GAM gives Mn4AlC2As in P-6m2 (ferromagnetically ordered) (remark: doubtful: it relaxed to a cell whose proportions differ from the given one's by over 8%) a cell volume per atom of 11 Å³ per atom.
r2SCAN gives SrScAg2Ga2 in P-3m1 an incompressibility of 62 GPa.
TASK gives YAsS in Pnma a theoretical bandgap of 0.0 eV.
GW (G₀W₀@r²SCAN) predicts that ScNbO4 in Cmmm (+0.8% uniaxial strain along [100]) has a theoretical direct gap Eg,dir of 3.682 eV. In experiments on unstrained ScNbO4 (monoclinic wolframite-type, P2/c), the band gap is 4.8 eV (powder, UV-vis diffuse reflectance).
r²SCAN+rVV10 predicts that MgMnZn in P4/nmm has a density of states within about 0.2 eV of the Fermi energy of 0.568 states/eV per atom.
r2SCAN predicts that SrWF6 in P312 has an enthalpy of formation of -3.0 eV per atom.
EAM (force field) gives Fe2Ni3Pd4 in C2/m a cell volume per atom of 13 Å³ per atom.
SCAN0 gives HfZrO4 in Cmmm (shear strain of +0.75% between the [100] and [001] directions) a theoretical bandgap of 6.4 eV.
PBEsol gives Pd3P2O8 in P-1 (remark: doubtful) an electron effective mass of 1.70 m_0.
MACE-MPA-0 (machine-learned potential) gives KBr3 in R-3m a C11 of 12.72 GPa, a C12 of 7.43 GPa, a C13 of 8.61 GPa, a C33 of 20.59 GPa and a C44 of -0.66 GPa.
OFR2 gives BaTa7O9 in P4/mmm an enthalpy of formation of -2.4 eV per atom.
PBEsol+DMFT predicts that Mn3Fe3Co2Ni2 in P4mm (biaxial ε∥ = -2.25%, (001) plane) has a theoretical bandgap of 0.0 eV.